Calculated properties

We ran PBE+D3(BJ) on rhombohedral AlGaAsSb (No. 160) and found that its elastic modulus C13 is 27.97 GPa, its elastic modulus C33 is 122.2 GPa and its elastic modulus C44 is 31.00 GPa.

We ran PBEsol on monoclinic Li4RbCsCl6 (No. 12) and found that its CBM effective mass is 0.43 m0.

Experiment gives PbS (Fm-3m) a band gap of 0.4 eV (bulk). We ran GW (G0W0 from PBE) on galena (lead sulfide) (relaxed from R3m) and found that its theoretical energy gap is 0.62 eV.

We ran PBEsol on tetragonal ZrNbPb2O6 (No. 123) and found that its formation energy from the elements is -2.30 eV per atom.

We ran r2SCAN on orthorhombic In2Sr2O5 (No. 46) (with the lattice vectors of Ba2In2O5) and found that its nearest-neighbor distance averaged over all atoms is 2.213 Å and its avg. NN distance at the Sr site (7 neighbors) is 2.742 Å.

Experiment gives BaTiO3 (Pm-3m) a band gap of 3.41 eV (thermal gap from high-temperature equilibrium conductivity (above 600 C), conductivity minimum vs PO2). When cubic barium titanate (starting from the Pm-3m structure) is calculated with HSE06, the theoretical direct band gap is 3.154 eV.

We ran MACE-MPA-0 (machine-learned potential) on tetragonal WTiTe8 (No. 89) ((001) biaxial strain, ε = -2.4%) and found that its energy difference ΔE with respect to the unstrained lattice is 11.20 meV per atom and its average in-plane stress (σxx + σyy)/2 (tensile > 0) is -2.693 GPa.

We ran PBE on orthorhombic Mn5La2C4 (No. 69) and found that its mean atomic volume is 11.9 Å³/atom.

When Ti4CoAl7 (Imm2) is calculated with SCAN (remark: doubtful: it includes the strain energy of another functional's geometry), the formation energy from the elements is -0.42 eV per atom.

When CuGaS2 (I-42d) is measured, the band gap is 2.5 eV (10 K, free-exciton photoluminescence). We ran rSCAN on gallite (copper gallium sulfide) and found that its theoretical energy gap is 0.92 eV.

We ran r2SCAN on C15 Pt2Y and found that its B0 is 173 GPa.

When orthorhombic AlGaN2 (No. 31) ((100) biaxial strain, ε = +1.5%) is calculated with PBEsol, the maximum first-shell bond length around nitrogen is 1.974 Å and the εzz (z normal to the (100) plane) is -0.872 %.

Experiment gives unstrained CuGaO2 (R-3m) a volume of 11.32 Å³/atom (diffraction). We ran rev-vdW-DF2 on orthorhombic CuGaO2 (copper gallium oxide) (No. 36) ((010) biaxial strain, ε = +4.5%) and found that its mean atomic volume is 12.2 Å³/atom.

We ran AM05 on trigonal MoNb2TiN4 (No. 164) ((0001) plane strained biaxially by -1.5%, remaining dimensions unchanged) and found that its D(E) averaged from about 0.2 eV below to about 0.2 eV above EF is 0.380 states/eV per atom.

In the lab, Ga3AlN4 (alloy, P63mc) shows a band gap of 3.95 eV (film, 106 nm, 300 K, spectroscopic ellipsometry). When cubic Ga3AlN4 (No. 215) is calculated with HSE06, the theoretical direct band gap is 3.550 eV.

We ran HSE06 on tetragonal Zn4CdTe5 (No. 119) and found that its theoretical direct band gap is 1.800 eV.

We ran PBE on orthorhombic Ti5CN4 (No. 71) and found that its a is 3.015 Å, its cell length b is 4.261 Å, its c is 15.10 Å, its ρ_calc is 5.261 g/cc, its nearest-neighbor distance averaged over all atoms is 2.125 Å and its shortest N–neighbor distance in the first coordination shell is 2.124 Å.

When a sheet of WReS3Se is calculated with PBEsol, the D(E) averaged from about 0.2 eV below to about 0.2 eV above EF is 0.466 states/eV per atom.

We ran PET-OMat-S (machine-learned potential) on CuPt-ordered AlGaAs2 and found that its mean atomic volume is 23.7 Å³/atom.

Measurements on Sn (Fd-3m) at ambient pressure find a volume of 34.19 Å³/atom (diffraction). We ran r2SCAN on alpha-tin (at a pressure of 2 GPa) and found that its mean atomic volume is 34.0 Å³/atom.

We ran PBEsol on Hf4C3N (Cmmm) (+1.5% uniaxial strain along [100]) and found that its maximum first-shell bond length around hafnium is 2.314 Å and its mean strain normal to the load axis is -0.291 %.

When triclinic V2SrP4O14 (No. 2) (+0.75% [010] uniaxial strain) is calculated with PBEsol, the a is 4.806 Å, the cell length b is 7.176 Å, the c is 7.795 Å, the ρ_calc is 3.476 g/cc, the nearest-neighbor distance averaged over all atoms is 1.616 Å and the shortest V–neighbor distance in the first coordination shell is 1.930 Å.

We ran MACE-MPA-0+D3(BJ) (machine-learned potential) on monoclinic AlGaO3 and found that its mean atomic volume is 10.2 Å³/atom.

We ran PBEsol on tetragonal VTiO4 (No. 119) (relaxed from F222) and found that its ρ_calc is 4.122 g/cc, its nearest-neighbor distance averaged over all atoms is 1.909 Å, its a is 3.743 Å, its c is 9.361 Å and its min. NN distance for V is 1.902 Å.